Simulation summary

crystal, space group, system, theory, computed E_g (direct) [eV], experiment
Tl3Ga3Se4Te2, -, sheet, HSE06@PBE, 1.339, -
In5AlN6, No. 157, -, HSE06@PBE, 1.046, -
AgSe, No. 62, -, HSE06@PBE, 1.022, -
cubic spinel SnCd2O4, -, -, HSE06@PBE, 1.534, -
hexagonal BiK3, No. 194, -, HSE06, 0.536, -
2H-Si0.5Ge0.5, -, under biaxial strain of +3% in the (0001) plane, PBE0, 1.247, -
Hf3SiO8, P-4m2, -, GW (G0W0 from PBE), 3.244, -
PbTiO3, Amm2, -, GW (G0W0 from PBE), 4.327, -
Sc2PbB2S7, No. 155, -, HSE03, 2.976, -
ordered CdS0.25Se0.75, No. 8, -, LDA, 0.494, -
CO2, No. 136, -, vdW-DF-cx, 0.931, -
ordered W0.5Mo0.5Se2, No. 164, under biaxial strain of -1.5% in the (0001) plane, rev-vdW-DF2, 1.429, "unstrained W0.5Mo0.5Se2 (alloy, P63/mmc): smallest direct gap 1.6 eV (80 K, reflectance)"